{"compound": "intermetallic Ti2Zn", "space_group": "P63/mmc", "system": "cell parameters taken from Ti2Al", "method": "GGA-PBEsol", "product of resistivity and electron mean free path in the ab plane [10⁻¹⁶ Ω m²]": 12.52, "out-of-plane (c-axis) ρλ product [10⁻¹⁶ Ω m²]": 5.777}
{"compound": "HfTi3Ge2C6", "space_group": "P3m1", "method": "GGA-PBEsol", "compression modulus [GPa]": 167}
{"compound": "HfTiWSi6", "space_group": "P2", "method": "GGA-PBEsol", "volume [Å3/atom]": 14.2}
{"compound": "NbMo3S8", "space_group": "R3m", "method": "HSE06+D3(BJ)", "remark": "doubtful: the cell and its end members may not have kept one structure", "formation energy referenced to the R3m phases of MoS2 and NbS2 [meV/atom]": 1.366}
{"compound": "BaSrCa2P2O", "space_group": "I4mm", "system": "+1% uniaxial deformation along [001]", "method": "HSE06 hybrid DFT", "calculated minimum direct band gap [eV]": 1.505, "total energy per atom referenced to zero strain [meV/atom]": 0.614, "applied uniaxial stress (σ > 0 for tension) [GPa]": 0.783}
{"compound": "Ni4Ga4SiGe", "space_group": "C2/m", "method": "SevenNet-0 (machine-learned potential)", "isotropic aggregate V_S [km s⁻¹]": 2.034, "θ_D from elastic constants [K]": 285.7}
{"compound": "bismuth telluride (BiTe2)", "space_group": "P-1", "method": "PBEsol+D3(BJ)", "remark": "doubtful: it includes the strain energy of another functional's geometry", "ΔH_f [eV/atom]": -0.05}
{"compound": "Ca2N2Cl", "space_group": "C2/c", "method": "r2SCAN meta-GGA", "compression modulus [GPa]": 56}
{"compound": "zirconium tantalum nitride (Zr2TaN3)", "space_group": "Immm", "method": "r2SCAN+D3(BJ)", "calculated bandgap energy [eV]": 0.00}
{"compound": "disilicon dinitride oxide (Si2N2O)", "space_group": "Cmc21", "system": "shear strain of +1.12% between the [001] and [100] directions", "method": "r2SCAN meta-GGA", "average nearest-neighbor distance ⟨d_NN⟩ [angstrom]": 1.663, "smallest first-neighbour distance of silicon [angstrom]": 1.624, "longest Si–neighbour distance in the first coordination sphere [angstrom]": 1.730}
{"compound": "magnesium germanium phosphide (MgGeP2)", "space_group": "I-42d", "system": "uniaxial strain ∥ [001]: +2.4%, transverse dimensions constant", "method": "GGA-PBEsol", "lowest zone-center optical phonon frequency (negative if imaginary) [cm^-1]": 102.6, "average ε_∞": 9.885, "n_avg (long-wavelength limit, mean over directions)": 3.144}
{"compound": "Ge3Si2C", "space_group": "I-4m2", "method": "BEEF-vdW", "mean density of states in a window of roughly ±0.2 eV centred on E_F [states/eV per atom]": 0.037, "G_H [GPa]": 64.27, "VRH-averaged elastic modulus E [GPa]": 154.4, "C11 [GPa]": 173.0, "C12 [GPa]": 30.88, "C13 [GPa]": 52.01}
{"compound": "CaZnGe", "space_group": "P4/nmm", "method": "r2SCAN meta-GGA", "remark": "doubtful", "isotropically averaged Drude plasma energy [eV]": 2.238, "intraband plasma frequency ω_p (E ∥ ab) [eV]": 2.705, "c-axis Drude plasma frequency [eV]": 0.625, "out-of-plane (c-axis) ρλ product [10⁻¹⁶ Ω m²]": 238.1}
{"compound": "intermetallic YAu2Zn3", "space_group": "P6/mmm", "method": "BLYP", "volume [Å3/atom]": 18.8}
{"compound": "Ba2YTaO6", "space_group": "C2/m", "system": "on the lattice of Ba2LaTaO6", "method": "M05", "calculated minimum direct band gap [eV]": 5.921, "measured": "unstrained Ba2YTaO6 (Fm-3m): band gap = 4.6 eV (powder, diffuse reflectance)"}
{"compound": "C2BiO3", "space_group": "C2/m", "system": "under biaxial strain of -1.6% in the (100) plane", "method": "rVV10", "remark": "without LO-TO splitting", "highest phonon wavenumber at q = 0 (without LO–TO splitting) [cm^-1]": 1746}
{"compound": "tantalum vanadium germanide (TaVGe)", "space_group": "P4/nmm", "method": "GGA-PBEsol", "ΔH_f [eV/atom]": -0.42}
{"compound": "titanium niobium molybdenum silicide (TiNbMoSi5)", "space_group": "P4/mmm", "method": "GGA-PBEsol", "volume [Å3/atom]": 14.3}
{"compound": "LaNi2Ag3", "space_group": "P6/mmm", "method": "r2SCAN meta-GGA", "ΔH_f [eV/atom]": -0.07}
{"compound": "ZrV2S2Se4", "space_group": "C2", "method": "rVV10", "ΔH_f [eV/atom]": -0.94}
{"compound": "BaCuAlSi2", "space_group": "I-4m2", "system": "+1.6% uniaxial strain along [001], other dimensions held", "method": "HSE06 hybrid DFT", "calculated bandgap energy [eV]": 0.00}
{"compound": "intermetallic Ti2TaNb3", "space_group": "Cmmm", "method": "GGA-PBEsol", "compression modulus [GPa]": 154}
{"compound": "NaIO3", "space_group": "R3m", "method": "r2SCAN+D4", "volume [Å3/atom]": 17.5, "measured": "NaIO3 (Pna21): volume = 14.94 Å³/atom (diffraction)"}
{"compound": "intermetallic La3In2Al", "space_group": "P-3m1", "method": "HSE06 hybrid DFT", "ΔH_f [eV/atom]": -0.56}
{"compound": "Na2AgPoF", "space_group": "P4/mmm", "method": "DFT-LDA", "mean density of states in a window of roughly ±0.4 eV centred on E_F [states/eV per atom]": 0.104}
{"compound": "BeHgPb2As4", "space_group": "I-42m", "system": "on the lattice of BeHgSn2As4", "method": "r2SCAN meta-GGA", "lowest zone-center optical phonon frequency (negative if imaginary) [cm^-1]": 32.98}
{"compound": "sodium lithium zinc oxide (NaLiZnO2)", "space_group": "P3m1", "method": "WC", "ΔH_f [eV/atom]": -1.57}
{"compound": "intermetallic MoCo", "space_group": "P4/mmm", "system": "under biaxial strain of -1% in the (001) plane", "method": "PET-OMat-S (machine-learned potential)", "volume [Å3/atom]": 12.8}
{"compound": "intermetallic Rh4Sn3Pb5", "space_group": "P-43m", "method": "r2SCAN+rVV10+SOC", "volume [Å3/atom]": 22.7}
{"compound": "copper aluminum gallium oxide (Cu3AlGa2O6)", "space_group": "C2/m", "method": "GGA-PBEsol", "average Cu-site bond length (2 nearest neighbors) [angstrom]": 1.844}
{"compound": "intermetallic Ti2WAl5", "space_group": "Pmmm", "method": "HSE06 hybrid DFT", "lowest zone-center optical phonon frequency (negative if imaginary) [cm^-1]": 143.4}
{"compound": "silver(II) oxide (AgO)", "space_group": "P42/mmc", "method": "GGA-PBEsol", "remark": "doubtful", "ΔH_f [eV/atom]": -0.12, "measured": "AgO (P21/c): formation enthalpy = -12 kJ/mol (at 298 K)"}